Simulation summary

* Ag3AuTe2 in I4132: r2SCAN+D3(BJ) calculated lowest direct band-gap energy E_dir 0.348 eV; vs experiment: band gap 0.58 eV (cubic petzite, powder, 300 K, UV-Vis-NIR diffuse reflectance)
* K2InAsI6 in R3, no. 146: HSE06 calculated VBM–CBM gap 0.99 eV
* Ca2Au2Ga3Al in Cm, no. 8, at 8 GPa: SCAN DOS within ~0.2 eV of E_F 0.270 states/eV per atom
* MoAlF6 in Fm-3m: MACE-MPA-0 (machine-learned potential) (remark: without LO-TO splitting) highest-frequency Γ mode without LO–TO splitting 644 cm-1
* BAl6P6Sb in R3m, no. 160: HSE06 calculated VBM–CBM gap 0.00 eV
* FeSi-type RuSi in P213: HSE06 atomic volume 12.8 A^3/atom
* TaGe in P213: PBEsol atomic volume 16.5 A^3/atom
* Sn4SSe3 in C2/m, no. 12, -1.6% uniaxial strain along [001]: WC calculated VBM–CBM gap 0.00 eV; vs experiment: unstrained Sn4SSe3 (alloy, Pnma): band gap 0.94 eV (300 K)
* BaCoC2O6 in R-3m, no. 166, spins alternating (10-11) planes: PBEsol largest on-site spin moment 2.519 Bohr magnetons, ΔE vs. the FM-initialized calculation -52.96 meV per Co atom
* Ca2ZrTiO6 in P4/mmm, no. 123: r2SCAN ΔH_f -3.41 eV per atom
* C3Si7 in Cm, no. 8: PET-OMat-S (machine-learned potential) (remark: without LO-TO splitting) highest-frequency Γ mode without LO–TO splitting 744 cm-1
* Ni2FeAl in Fm-3m, no. 225: WC DOS within ~0.2 eV of E_F 0.985 states/eV per atom, average Fermi velocity 2.838 10⁵ m/s, spin polarization near E_F -54.65 %, largest on-site spin moment 2.703 Bohr magnetons
* Sb2AsTe in P2/m, P2/m order with 67% unlike pairs: PBEsol atomic volume 27.3 A^3/atom
* Mn2Rh4NiPd in Cmmm: PBEsol net magnetic moment μ 0.74 μB per atom
* Bi2AlS4I in C2/m, no. 12, +2% biaxial strain in the (001) plane, other dimensions held: SCAN calculated lowest direct band-gap energy E_dir 1.568 eV
* Au7Ag2In2 in C2/m, +1% uniaxial strain along [001]: MACE-MPA-0 (machine-learned potential) E(ε) − E(0) 0.271 meV atom⁻¹, σ (uniaxial, tension positive) 0.437 GPa
* CoAu3 in Pm-3m, no. 221, on the lattice of CoPt3: PET-OMat-S (machine-learned potential) polycrystalline longitudinal sound velocity 4.054 km s⁻¹, polycrystalline transverse sound velocity 1.578 km s⁻¹, Debye temperature Θ_D from the average sound velocity 217.7 K
* NbV2Se4Te2 in P3m1, no. 156, spins ferromagnetic: LDA (remark: doubtful: it includes the strain energy of another functional's geometry) ΔH_f -0.57 eV per atom
* NbFeIr2 in P4/mmm, no. 123: r2SCAN (remark: doubtful) ΔH_f -0.45 eV per atom
* PbH2S2 in P-3m1, no. 164: LDA C33 25.21 GPa, C44 9.21 GPa, polycrystalline Poisson's ratio ν (Hill average) 0.366
* VTaNbN3 in P3m1, no. 156: PBEsol atomic volume 9.9 A^3/atom
* EuNiGe3 in I4mm, no. 107, on the lattice of EuPtGe3: PBEsol net magnetic moment μ 1.34 μB per atom; vs experiment: unstrained EuNiGe3 (BaNiSn3-type tetragonal, I4mm): saturation moment per atom 1.4 μB (single crystal, in a saturating field, 1.8 K, single-crystal magnetisation)
* LaGaTeSe in Pm: PET-MAD-S 1.6 (machine-learned potential) ΔH_f -1.40 eV per atom
* Sr2Mg2ZnHg3Si4 in P1, no. 1, Cm order with 39% unlike pairs: HSE06 calculated VBM–CBM gap 0.00 eV